LuNi2B2C in I4/mmm
functional: r2SCAN meta-GGA
cell volume per atom: 10 Å³ per atom

FePd in P3m1
functional: MEAM (force field)
remark: without LO-TO splitting
maximum zone-center phonon frequency (no LO-TO splitting): 224 1/cm

HfTiO4 in I-4m2
functional: DFT (PBE)
formation enthalpy: -3.2 eV atom⁻¹
observed: HfTiO4 (orthorhombic alpha-PbO2 type, disordered, Pbcn): formation enthalpy -2034 kJ/mol (powder, 298 K, oxide-melt solution calorimetry with tabulated oxide enthalpies)

wolframite NiWO4, -3% biaxial strain parallel to (100)
functional: DFT (PBEsol)
cell length a: 4.691 Å
lattice constant b: 5.456 Å
c: 4.760 Å
density: 8.355 g/cm3
mean distance to the closest neighbouring atom: 1.876 Å
shortest O–X distance (X in the first shell): 1.820 Å
observed: NiWO4 (P2/c): a = 4.599, b = 5.664, c = 4.91 Å (powder X-ray diffraction, on the paper's own axes)

CoAg2Cu5 in P3m1, -2.25% uniaxial strain along [1-100]
functional: PET-OMat-S (machine-learned potential)
cell volume per atom: 13 Å³ per atom

InBAl2P4 in Pmm2
functional: PET-OMAD-S (machine-learned potential)
cell volume per atom: 19 Å³ per atom

YAlS3 in P63/mmc, at 2.5 GPa
functional: HSE06 hybrid DFT
theoretical band gap Eg: 2.1 eV

PdCo3 in Cmmm
functional: DFT (PBE)
Fermi-surface average of vF: 2.719 10⁵ m/s
degree of spin polarisation around EF: -77.62 %
maximum spin magnetic moment on a single atom: 1.791 Bohr magnetons

LiMg2Pt in Fm-3m
functional: PET-OMAD-S (machine-learned potential)
remark: without LO-TO splitting
maximum zone-center phonon frequency (no LO-TO splitting): 358 1/cm

AgLiTaNbO6 in R3, +1% axial strain in the [0001] direction
functional: DFT (PBE)
remark: doubtful
me*: 1.74 m_0

Co3NiSi8 in Cmmm, -3% biaxial strain parallel to (001)
functional: DFT (PBE)
near-Fermi-level density of states (DOS, window half-width ≈ 0.4 eV): 0.262 states/eV per atom

SnSi3CGe3 in Cm, -2.25% biaxial strain parallel to (001)
functional: DFT (PBE)
longest center-to-vertex distance in the Ge coordination polyhedron: 2.644 Å
lattice strain perpendicular to the (001) planes: 1.798 %

MgZnO2 in P3m1
functional: DFT-LDA
compression modulus: 146 GPa

dhcp Al in P63/mmc
functional: DFT (PBE)
near-Fermi-level density of states (DOS, window half-width ≈ 0.2 eV): 0.406 states/eV per atom

MgTaNbO6 in P42nm, +0.75% biaxial strain in the (001) plane
functional: DFT-LDA
theoretical direct band gap: 2.464 eV

W2CoPt in Pmm2, at 2 GPa
functional: optB86b-vdW
cell volume per atom: 14 Å³ per atom

AuBr, freestanding sheet
functional: DFT (PBE)
me*: 1.75 m_0

Mo4SSeTe6 in Pm, -1.5% uniaxial strain along [010]
functional: HSE06@PBE
theoretical direct band gap: 1.243 eV

TiTaCSi in R3m, P = 6 GPa
functional: DFT (PBEsol)
near-Fermi-level density of states (DOS, window half-width ≈ 0.2 eV): 0.564 states/eV per atom
Fermi-surface average of vF: 4.499 10⁵ m/s

GaAl3Sb4 in P-4m2
functional: HSE06@PBE
theoretical band gap Eg: 1.5 eV

BaGeF6 in R-3m
functional: MACE-MPA-0 (machine-learned potential)
remark: without LO-TO splitting
maximum zone-center phonon frequency (no LO-TO splitting): 584 1/cm

CaNiOS in Pmmm
functional: MACE-MPA-0 (machine-learned potential)
remark: doubtful: it relaxed to a cell whose proportions differ from the given one's by over 8%
cell volume per atom: 17 Å³ per atom

Li2AgNbO4 in P-6m2
functional: DFT (PBE)
near-Fermi-level density of states (DOS, window half-width ≈ 0.2 eV): 0.203 states/eV per atom

MoVSe4 in Cmmm
functional: WC
near-Fermi-level density of states (DOS, window half-width ≈ 0.2 eV): 0.881 states/eV per atom
degree of spin polarisation around EF: 11.15 %
maximum spin magnetic moment on a single atom: 0.377 Bohr magnetons

CoNi2Fe2 in I4/mmm
functional: revPBE
net magnetization: 1.7 μB/atom

CsBiO2 in R-3m
functional: DFT (PBEsol)
theoretical band gap Eg: 0.7 eV

HfPbCSn in P3m1
functional: DFT (PBEsol)
near-Fermi-level density of states (DOS, window half-width ≈ 0.2 eV): 0.652 states/eV per atom

CuGaI4 in I-4, (001) biaxial strain, ε∥ = +2.25%, ε⊥ = 0
functional: DFT (PBE)
remark: doubtful
hole effective mass mh* harmonically averaged over directions: 1.636 m_0

Si2GeSn in P3m1, +1.6% axial strain in the [11-20] direction
functional: DFT (PBEsol)
cell length a: 4.061 Å
c: 6.709 Å
density: 4.244 g/cm3
mean distance to the closest neighbouring atom: 2.431 Å
shortest Ge–X distance (X in the first shell): 2.461 Å
longest center-to-vertex distance in the Ge coordination polyhedron: 2.648 Å

delta-NbN, P = 7.5 GPa
functional: r2SCAN meta-GGA
remark: doubtful
near-Fermi-level density of states (DOS, window half-width ≈ 0.2 eV): 0.443 states/eV per atom

Au3Pd in Pm-3m, on the lattice of Au3Cu
functional: DFT (PBEsol)
polycrystalline shear modulus in the Voigt-Reuss-Hill approximation: 41.01 GPa
aggregate Young's modulus Y (VRH): 115.9 GPa
elastic modulus C11: 252.6 GPa
elastic modulus C12: 208.8 GPa
elastic modulus C44: 62.32 GPa
VRH Poisson's ratio: 0.413

Bi2RuFeO6 in R3, +3% uniaxial strain along [0001], other dimensions held
functional: DFT (PBE)
theoretical band gap Eg: 0.0 eV